{"compound": "InLaMgSr", "space_group": "F-43m, no. 216", "system": "neutral antisite lanthanum on the magnesium sublattice (La(Mg)), 32-atom cell", "method": "DFT-HSE06", "density of electronic states g(E) within roughly 0.4 eV on either side of the Fermi level [states/eV per atom]": 0.556}
{"compound": "Ca2GaPt4Sn3", "space_group": "P-4m2, no. 115", "system": "neutral hydrogen interstitial defect (H(i)), 30-atom cell", "method": "DFT-r2SCAN", "largest displacement magnitude among host-lattice atoms [Å]": 0.250}
{"compound": "AgBHg2Se4", "space_group": "I-4, no. 82", "method": "DFT-r2SCAN", "mean atomic volume [Å3/atom]": 24.1}
{"compound": "LuPb2", "space_group": "I4/mmm, no. 139", "method": "PET-MAD-S 1.6 (machine-learned potential)", "remark": "doubtful: it relaxed to a cell whose proportions differ from the given one's by over 8%", "ΔE_f [eV atom⁻¹]": -0.21}
{"compound": "CrI3", "space_group": "P-31m, no. 162", "system": "neutral hydrogen interstitial defect (H(i)), 24-atom cell", "method": "r2SCAN0", "net magnetic moment of the simulation cell (spin only) [μB]": 19, "largest local spin magnetic moment μ_spin [μB]": 3.537}
{"compound": "Mg4NiRh", "space_group": "P4/mmm, no. 123", "system": "neutral vacant rhodium site (Va(Rh)), 24-atom cell", "method": "DFT-r2SCAN", "density of electronic states g(E) within roughly 0.4 eV on either side of the Fermi level [states/eV per atom]": 0.432}
{"compound": "triclinic P4Ru", "experiment": "density = 4.84 g/cm³ (h (triclinic), 298 K, X-ray density), a = 4.713 Å (diffraction, on the paper's own axes)", "method": "DFT-r2SCAN", "calculated density [g/cm^3]": 4.802, "average nearest-neighbour interatomic distance [Å]": 2.207, "cell length a [Å]": 4.726, "cell parameter along the b axis [Å]": 7.163, "length of lattice vector c [Å]": 7.539, "mean interatomic distance between ruthenium and its 6 nearest neighbouring atoms [Å]": 2.376}
{"compound": "PdNi5", "space_group": "P-6m2", "system": "(11-20) surface, 3.8 Å film", "method": "vdW-DF-C09", "work function Φ [eV]": 4.51}
{"compound": "BrCl2Rb", "space_group": "R-3m, no. 166", "system": "iodine-on-bromine substitution (I(Br)), 1 in 12", "method": "DFT-r2SCAN", "cell length a [Å]": 6.054, "length of lattice vector c [Å]": 11.72, "mean distance between the dopant and its 2 nearest neighbours [Å]": 2.548, "relative change in mean atomic volume [%]": 0.888}
{"compound": "CTiV2", "space_group": "Cmcm, no. 63", "system": "(010)-oriented surface, 13.0 Å film", "method": "DFT-PBEsol", "theoretical energy gap [eV]": 0.00}
{"compound": "delafossite AlCuO2", "space_group": "R-3m, no. 166", "method": "HISS", "theoretical largest spacing between adjacent energy levels near the Fermi level [eV]": 4.502, "theoretical electronic gap between occupied and empty levels [eV]": 4.502}
{"compound": "Ta5Nb3C8", "space_group": "P4/mmm", "system": "neutral Nb vacancy (site 1 of 2), 32-atom cell", "method": "DFT-HSE06", "density of electronic states g(E) within roughly 0.4 eV on either side of the Fermi level [states/eV per atom]": 0.266}
{"compound": "Sr2Pd3", "space_group": "Cmce", "method": "DFT-HSE06", "density of electronic states g(E) within roughly 0.2 eV on either side of the Fermi level [states/eV per atom]": 0.200}
{"compound": "GaGe10Si6Sn7", "space_group": "P1, no. 1", "system": "close pair", "method": "DFT-PBEsol", "remark": "doubtful", "density of electronic states g(E) within roughly 0.4 eV on either side of the Fermi level [states/eV per atom]": 0.131, "pair interaction energy (negative = attractive) [eV]": 0.190}
{"compound": "Nb5In2", "space_group": "C2/m", "system": "(001) surface, 14.7 Å film", "method": "DFT-r2SCAN", "work function Φ [eV]": 3.81}
{"compound": "BaFeTeO6", "space_group": "P312", "system": "(11-20) surface, 10.2 Å film", "method": "r2SCAN+rVV10", "remark": "doubtful: it includes the strain energy of another functional's geometry", "surface energy per unit area [J m-2]": 0.89}